Simulation summary

| Compound | Space group | Case | Theory | Result | experiment |
|---|---|---|---|---|---|
| Hf3 Nb1 O8 | P-4m2 | - | r²SCAN+rVV10 | formation energy per atom -3.6 eV atom⁻¹ | - |
| ZnSnSb2 | I-42d | - | r2SCAN | calculated direct band gap 0.159 eV | band gap 0.4 eV (chalcopyrite, 298 K) |
| Ba2SrTi3O9 | P4mm | - | PBEsol | unit-cell edge length a 3.945 Å; c lattice constant 12.02 Å; ρ 5.767 g/cc; average distance from each atom to its closest neighbor 2.083 Å; smallest first-neighbour distance of titanium 1.825 Å; largest Ti–ligand distance in the first coordination shell 2.201 Å | - |
| Al1 Cu2 La1 O4 | C2/m | P = 10 GPa | PBEsol | calculated energy band gap 1.4 eV | - |
| Nb3IrCo4B2 | P4/mbm | - | PBE | formation energy per atom -0.3 eV atom⁻¹ | - |
| Au | Fm-3m | - | r2SCAN | DOS near EF (about ±0.2 eV) 0.271 states/eV per atom; average Fermi velocity 14.22 10⁵ m/s; G_VRH 18.79 GPa; VRH-averaged elastic modulus E 54.19 GPa; elastic modulus C11 169.7 GPa; elastic modulus C12 147.4 GPa | shear modulus 27 GPa (polycrystal, pure, annealed), Young's modulus 79 GPa, C11 186 GPa (fcc, single crystal, 298 K), C12 159 GPa (fcc) |
| ordered Ge0.4Si0.6 | Cm | -1% isotropic strain within the (010) plane | GFN1-xTB (tight binding) | average volume per atom 23 A^3/atom | - |
| ordered Hf0.25Ti0.75O2 | Cm | -1.5% isotropic strain within the (100) plane | GFN1-xTB (tight binding) | average volume per atom 11 A^3/atom | - |